{"formula": "BC2N", "sg": "Pmm2, #25", "case": "neutral antisite C on the B sublattice (C_{B}), 32-atom cell, from the pure elements", "xc": "DFT (PBE)", "remark": "doubtful: it includes the strain energy of another functional's geometry", "E_form [eV]": 4.33}
{"formula": "fcc Rh", "xc": "PW91", "calculated band-gap energy [eV]": 0.00, "experiment": "band gap 0 eV (a metal, no gap)"}
{"formula": "Pt4GeSi", "sg": "C2/m", "case": "neutral Pt-on-Ge antisite, 24-atom cell, from the pure elements", "xc": "DFT (r2SCAN)", "E_form [eV]": 2.50}
{"formula": "SrZn2Sb2(10-11)", "sg": "P-3m1, #164", "case": "13.8 Å film", "xc": "PET-OMat-S (machine-learned potential)", "surface energy σ [J m-2]": 0.45}
{"formula": "ScRu", "case": "slab model of the (110) surface, about 9 Å thick, with Ti for the outermost Sc", "xc": "PBE+SOC", "calculated band-gap energy [eV]": 0.00}
{"formula": "β-InSe", "case": "two-dimensional crystal, 3 layers", "xc": "HSE06@PBE", "calculated lowest direct bandgap [eV]": 1.492, "experiment": "InSe (P63/mmc): band gap 1.34 eV (as the energy of the lowest free exciton, at 17 K, by optical absorption, on a single crystal)"}
{"formula": "rock salt TiN", "sg": "Fm-3m, #225", "case": "C at the N position (C_{N}), 1 in 16", "xc": "DFT (PBEsol)", "N(E) within ~0.4 eV of E_F [states/eV per atom]": 0.401}
{"formula": "Ag2Ni3Sn2(010)", "sg": "Cm, #8", "case": "8.0 Å film", "xc": "r²SCAN+rVV10", "N(E) within ~0.2 eV of E_F [states/eV per atom]": 0.585}
{"formula": "KHgAs", "sg": "P63/mmc", "case": "neutral H interstitial, 24-atom cell, from the pure elements", "xc": "DFT (r2SCAN)", "E_form [eV]": 0.78}
{"formula": "Nb2TiC3", "sg": "Immm, #71", "xc": "PET-OMat-S (machine-learned potential)", "ΔH_f [eV/atom]": -0.67}
{"formula": "Ge3ZnO4", "sg": "Pmm2", "xc": "rVV10", "m_e* [mₑ]": 0.80}
{"formula": "Pd2GeSi(100)", "sg": "Pmn2_1, #31", "case": "3.5 Å film", "xc": "DFT (PBE)", "N(E) within ~0.2 eV of E_F [states/eV per atom]": 0.440}
{"formula": "WMoSe2Te2", "sg": "P3m1, #156", "case": "neutral antisite Se on the W sublattice (Se_{W}), 24-atom cell", "xc": "rev-vdW-DF2", "average displacement of first-nearest-neighbor atoms away from the defect site [Å]": 0.204, "greatest distance moved by any host atom [Å]": 0.591}
{"formula": "rutile SnO2(110)", "sg": "P4_2/mnm, #136", "case": "6.8 Å film", "xc": "RPBE", "E_vac − E_VBM [eV]": 7.58, "experiment": "SnO2 (P42/mnm): ionisation energy 7.9 eV (valence band maximum relative to vacuum)"}
{"formula": "GeSi3", "sg": "Pmma, #51", "case": "neutral Ge monovacancy (V_{Ge}), 32-atom cell", "xc": "DFT (r2SCAN)", "average displacement of first-nearest-neighbor atoms away from the defect site [Å]": -0.104, "greatest distance moved by any host atom [Å]": 0.367}
{"formula": "ScGaO3", "sg": "C2/m", "case": "(100) surface, 6.3 Å film", "xc": "DFT (PBE)", "average nearest-neighbor distance [Å]": 1.901, "slab thickness between the outermost nuclei [Å]": 4.201, "shortest interatomic contact [Å]": 1.853}